DFT results

## La2CdO2 in I4/mmm, on the lattice of La2ZnO2
DFT (PBEsol) results
lowest ω_opt(Γ) (< 0 if imaginary): 79.57 cm^-1

## Pd5Hf in Cmmm
HSE06 hybrid DFT results
volume per atom: 15.6 A^3/atom

## tetragonal zircon BiVO4 in I41/amd, +0.75% biaxial strain in the (001) plane
DFT (PBEsol) results
remark: without LO-TO splitting
ω_max(Γ): 855 cm^-1
measured: unstrained BiVO4 (I41/amd): highest zone-centre phonon = 858 cm⁻¹ (Raman)

## CaMgAl4 in F-43m
revTPSS results
electronic DOS in a window of about ±0.2 eV centered on the Fermi energy: 0.436 states/eV per atom

## Zr2Sn in Cmmm
DFT (PBEsol) results
calculated band gap: 0.00 eV

## ScTiPt2 in Pmma
r2SCAN meta-GGA results
electronic DOS in a window of about ±0.2 eV centered on the Fermi energy: 0.700 states/eV per atom

## Zr2PdZn in P4/mmm
DFT (PBEsol) results
C13: 119.0 GPa
C33: 164.7 GPa
C44: 48.34 GPa
isotropically averaged Drude plasma energy: 4.419 eV
intraband plasma energy for polarisation parallel to the c axis: 4.708 eV
⟨ρλ⟩ (orientational average): 10.88 10⁻¹⁶ Ω m²

## CsCo2P2 in I4/mmm
vdW-DF3-opt1 results
volume per atom: 18.9 A^3/atom